First-principles data

| Compound | Symmetry | Case | Theory | Remark | Calculated band gap [eV] | experimental value |
|---|---|---|---|---|---|---|
| TiPd2 | I4/mmm | (001) surface, 8.6 Å film | hybrid DFT (HSE06) | - | 0.00 | - |
| SrPdAuSn2 | P4/nmm | (100) surface, 9.3 Å film | DFT (LDA) | - | 0.00 | - |
| AlNi$_6$Ti | P4/mmm, tetragonal | - | AM05 | - | 0.00 | - |
| In$_2$AlRh | Pnma, orthorhombic | - | DFT (r2SCAN) | - | 0.00 | - |
| In$_2$Rh$_3$Mg | P4/mmm, tetragonal | (110)-oriented surface, 6.7 Å thick film | DFT-PBEsol | - | 0.00 | - |
| RbIF | I4/mmm, tetragonal | (101)-oriented surface, 8.1 Å thick film | DFT (r2SCAN) | - | 1.85 | - |
| SnGaBaH | P3m1, trigonal | (11$\bar{2}$0)-oriented surface, 11.3 Å thick film | HISS+SOC | - | 0.78 | - |
| SrCaZn2O4 | Pmn21 | - | hybrid DFT (HSE06) | - | 3.84 | - |
| Ga$_2$In$_2$IrSr | Pmma, orthorhombic | (001)-oriented surface, 7.3 Å thick film | hybrid DFT (HSE06) | - | 0.00 | - |
| ZnCu$_5$Au$_4$ | C2/m, monoclinic | (010)-oriented surface, 7.7 Å thick film | HSEsol | - | 0.00 | - |
| AlV$_2$C | R3m, rhombohedral | (11$\bar{2}$0)-oriented surface, 5.8 Å thick film | r2SCAN+D3(BJ)-ATM | - | 0.00 | bulk AlV2C (MAX phase): band gap = 0 eV (metallic, no gap) |
| Ag$_3$Y$_2$Ba | - | (110)-oriented slab, ca. 8 Å thick, in the ordered crystal's own setting, outermost Ba sites occupied by Eu | DFT-PBEsol | - | 0.00 | - |
| SnInLa$_2$Ca$_2$Ge$_4$ | P2/m, monoclinic | - | hybrid DFT (HSE06) | - | 0.00 | - |
| InAg$_2$ScO$_4$ | P$\bar{3}$m1, trigonal | (10$\bar{1}$0)-oriented surface, 8.4 Å thick film | HSE12s | - | 2.19 | - |
| Ag$_2$MgGeTe$_4$ | I$\bar{4}$2m, tetragonal | (100)-oriented surface, 6.3 Å thick film | WC | - | 1.43 | - |
| ordered CdSi$_{0.5}$Ge$_{0.5}$P$_2$ | I$\bar{4}$, tetragonal | - | GLLB-SC | - | 2.21 | - |
| NiKCl$_3$ | C2/m, monoclinic | - | PBEsol+SOC | doubtful: the gap is so narrow that the bands may be crossed or inverted | 0.02 | - |
| VNi5 | C2/m | (110) surface, 9.4 Å film | HISS | - | 0.00 | - |
| Ag$_2$Pd | Pnma, orthorhombic | - | hybrid DFT (HSE06) | - | 0.00 | - |
| TaSiGe | P3112 | - | hybrid DFT (HSE06) | - | 0.00 | TaSiGe (phase not stated): band gap = 0 eV (metallic, no gap) |
| MnPdCaGe$_2$ | I$\bar{4}$m2, tetragonal | (100)-oriented surface, 8.3 Å thick film | hybrid DFT (HSE06) | - | 0.00 | - |
| SnPd$_5$Te$_2$ | I4/mmm, tetragonal | - | rev-vdW-DF2 | - | 0.00 | - |
| ordered Zr$_{0.5}$Ti$_{0.5}$O$_2$ | P$\bar{4}$2$_1$m, tetragonal | - | HSE12 | - | 4.43 | Zr0.5Ti0.5O2 (alloy, Pbcn): band gap = 3.65 eV (diffuse reflectance at room temperature) |
| Ca2MgWN4 | Pmn21 | (010) surface, 12.8 Å film | HISS | - | 2.80 | - |
| ZnPdRhMg | F$\bar{4}$3m, cubic | (110)-oriented surface, 4.3 Å thick film | DFT (r2SCAN) | - | 0.00 | - |
| GaCuV$_2$ | P2$_1$/m, monoclinic | (010)-oriented surface, 4.7 Å thick film | DFT (LDA) | - | 0.00 | - |
| Zn$_3$Ni$_2$Hf$_2$ | C2/m, monoclinic | (100)-oriented surface, 8.2 Å thick film | HISS+SOC | - | 0.00 | - |
| Au$_4$Rh | - | (101)-oriented slab, around 10 Å thick, {531} surface in the parent cubic setting, substitutional Pt on the outermost Au sites | hybrid DFT (HSE06) | - | 0.00 | - |
| Pb$_2$Lu | I4/mmm, tetragonal | (100)-oriented surface, 9.6 Å thick film | DFT-PBEsol | - | 0.00 | - |
| ordered Hf$_{0.5}$Zr$_{0.5}$S$_{0.5}$Se$_{1.5}$ | Cm, monoclinic | 2D sheet, 3-layer slab | HISS | - | 1.56 | - |
| AuAlS2 | C2/c | (001) surface, 11.7 Å film | hybrid DFT (HSE06) | - | 2.52 | - |
| ordered Sn$_{0.4}$Ge$_{0.2}$Si$_{0.4}$ | C2/m, monoclinic | - | DFT (LDA) | - | 0.00 | - |